First-principles data

Al₄P₂AsSb (010) (space group Cm), 6.1 Å thick layer | HSE06 (remark: doubtful: the step to a band edge, which was taken from another method's bands, may not hold here) | ionization energy: 5.73 eV
δ-CsPbI3 (space group Pnma) | PBEsol | volume: 43.8 Å³/atom; vs experiment: volume 44.51 Å³/atom (295 K, diffraction)
β-Si3N4 (space group P63/m), (0001) surface, 4.4 Å film | LDA | electron affinity: 4.80 eV; vs experiment: Si3N4 (amorphous): electron affinity 2.1 eV
barium niobium oxide (BaNbO₃) (space group R3̄m) | PBE | volume: 14.1 Å³/atom; vs experiment: BaNbO3 (Pm-3m): volume 13.18 Å³/atom (diffraction)
YCuAsP (100) (space group P4/nmm), 5.7 Å thick layer | r²SCAN | density of states within about 0.2 eV of the Fermi level: 0.537 states/eV per atom
niobium nitride (NbN) (space group I4₁md), Ta replacing Nb, substituted fraction x = 1/18 | r²SCAN | lattice constant a: 2.904 Å | lattice constant c: 10.30 Å | mean distance from the doped site to its 6 nearest neighbours: 2.219 Å | change in volume per atom: -0.039 %
WMoSe4 (space group P-3m1), P substituting for Se (site 2 of 4), 1 in 24 | PBE+D3(BJ) | substitution energy: 1.15 eV
diamond-cubic Ge, substitutional P, doped with 1.85% phosphorus | r²SCAN | calculated gap between filled and empty levels: 0.000 eV
titanium palladium silicide (TiPdSi) (space group F4̄3m) | HSE03 | calculated smallest direct gap: 1.932 eV
tantalum vanadium oxide (TaVO₅) (space group P2₁/m), (010) facet, 3.7 Å thick layer | PBEsol | ionization energy: 6.90 eV
MoS2, Sb substituting for Mo in a sheet, 1 in 12 | PBEsol | work function: 5.68 eV
cobalt phosphide (CoP) (space group Pnma), (100) facet, 5.0 Å thick layer | r²SCAN | surface energy: 2.28 J/m2
AlCdZr₂Ni₄In₂ (space group Amm2) | LAK | calculated band gap: 0.00 eV
Ca₂NF (112̄0) (space group R3̄m), 5.3 Å thick layer | PBE | ionization energy: 2.80 eV
spinel Hf₃N₄, neutral interstitial H, 28-atom cell, N-rich growth conditions | LDA (remark: doubtful: it includes the strain energy of another functional's geometry) | defect formation energy: 0.48 eV
Ag-In compound Ag₃In₂ (space group R3̄m) | LDA (remark: doubtful: it includes the strain energy of another functional's geometry) | energy of formation: 0.05 eV/atom